Computed values

With GGA-PBEsol, we obtain for TaWMo4P6 (space group Pmm2, orthorhombic) (biaxial ε∥ = +1.6%, (010) plane) a lattice parameter a of 3.268 Å, a b-axis length of 9.513 Å, a unit-cell edge length c of 5.669 Å, a theoretical density of 8.804 g/cc, an average nearest-neighbor distance of 2.455 Å and a shortest P nearest-neighbour distance of 2.447 Å.
With r²SCAN, we obtain for HfNb2Mo3N6 (space group P3m1) a lattice parameter a of 2.911 Å, a unit-cell edge length c of 17.27 Å, a theoretical density of 9.645 g/cc and an average nearest-neighbor distance of 2.203 Å.
With GGA-PBEsol, we obtain for TiRuCoNi (space group F-43m, cubic) a lattice parameter a of 5.841 Å, a theoretical density of 8.883 g/cc and an average nearest-neighbor distance of 2.529 Å.
With GGA-PBEsol, we obtain for a nanosheet of ScInSb2Te6 a lattice parameter a of 4.187 Å, a b-axis length of 7.333 Å, an average nearest-neighbor distance of 2.899 Å and a vertical distance between the top and bottom atoms of 7.245 Å.
With PBE+U, we obtain for Co2SiO5 (space group Cmc21, orthorhombic) a lattice parameter a of 13.78 Å, a b-axis length of 5.141 Å and a unit-cell edge length c of 5.173 Å.
Calculations on HfZr (space group P-6m2) with GGA-PBEsol yield a lattice parameter a of 3.169 Å, a unit-cell edge length c of 5.069 Å, a theoretical density of 10.16 g/cc, an average nearest-neighbor distance of 3.126 Å, a shortest Zr nearest-neighbour distance of 3.126 Å and a first-shell Zr bond distance (max.) of 3.169 Å.
Calculations on TaTiRu2Co2 (space group Imm2) (-1.5% biaxial strain in the (010) plane) with r²SCAN yield a lattice parameter a of 4.697 Å, a b-axis length of 5.055 Å, a unit-cell edge length c of 6.814 Å, a theoretical density of 11.27 g/cc, an average nearest-neighbor distance of 2.505 Å and a shortest Ru nearest-neighbour distance of 2.411 Å.
With GGA-PBE, we obtain for Pb2TiNbO6 (space group P4/mmm, tetragonal) (biaxial ε∥ = -0.75%, (001) plane) a lattice parameter a of 4.000 Å, a unit-cell edge length c of 8.104 Å, a theoretical density of 8.340 g/cc, an average nearest-neighbor distance of 2.151 Å, a shortest Ti nearest-neighbour distance of 2.000 Å and a first-shell Ti bond distance (max.) of 2.014 Å.
Calculations on MnP-type NiSi with GGA-PBE yield a lattice parameter a of 5.143 Å, a b-axis length of 3.391 Å, a unit-cell edge length c of 5.602 Å, a theoretical density of 5.899 g/cc, an average nearest-neighbor distance of 2.287 Å and a shortest Ni nearest-neighbour distance of 2.287 Å. When it is measured, a = 5.15, b = 3.35, c = 5.6 Å (powder, X-ray diffraction, on the paper's own axes) and the density is 5.86 g/cm³ (B31 (MnP type)).
Calculations on Ti2GeO6 (space group C222) with GGA-PBE yield a lattice parameter a of 5.703 Å, a b-axis length of 9.759 Å, a unit-cell edge length c of 6.221 Å, a theoretical density of 2.536 g/cc and an average nearest-neighbor distance of 1.784 Å.
Calculations on ScTi3C4 (space group Cmmm, orthorhombic) with GGA-PBEsol yield a lattice parameter a of 6.186 Å, a b-axis length of 8.734 Å, a unit-cell edge length c of 3.084 Å, a theoretical density of 4.716 g/cc, an average nearest-neighbor distance of 2.159 Å and a shortest Sc nearest-neighbour distance of 2.228 Å.
Calculations on NbWV2O8 (space group Cmm2, orthorhombic) (biaxial ε∥ = +2.4%, (100) plane) with GGA-PBEsol yield a lattice parameter a of 6.543 Å, a b-axis length of 6.850 Å, a unit-cell edge length c of 5.855 Å, a theoretical density of 6.412 g/cc, an average nearest-neighbor distance of 1.944 Å and a shortest V nearest-neighbour distance of 1.904 Å.
Calculations on YScGa4N6 (space group Cm, monoclinic) with r²SCAN yield a lattice parameter a of 5.822 Å, a b-axis length of 10.11 Å, a unit-cell edge length c of 5.222 Å, a theoretical density of 5.365 g/cc, an average nearest-neighbor distance of 1.987 Å and a β (conventional cell) of 90.14 deg.
Calculations on SiGe7 (space group P3m1) (-3% uniaxial strain along [0001]) with GGA-PBEsol yield a lattice parameter a of 4.015 Å, a unit-cell edge length c of 12.69 Å, a theoretical density of 5.030 g/cc, an average nearest-neighbor distance of 2.413 Å, a shortest Si nearest-neighbour distance of 2.365 Å and a first-shell Si bond distance (max.) of 2.424 Å.
Calculations on Al2PBi (space group R-3m, rhombohedral) (biaxial ε∥ = -2.4%, (0001) plane) with GGA-PBEsol yield a lattice parameter a of 3.602 Å, a unit-cell edge length c of 21.39 Å, a theoretical density of 6.092 g/cc, an average nearest-neighbor distance of 2.625 Å, a shortest Bi nearest-neighbour distance of 3.018 Å and a first-shell Bi bond distance (max.) of 3.018 Å.
With GGA-PBEsol, we obtain for HfZrO4 (space group Pc) (+1% biaxial strain in the (010) plane) a lattice parameter a of 5.078 Å, a b-axis length of 5.194 Å, a unit-cell edge length c of 5.098 Å, a theoretical density of 8.244 g/cc, an average nearest-neighbor distance of 2.069 Å and a shortest Hf nearest-neighbour distance of 2.036 Å.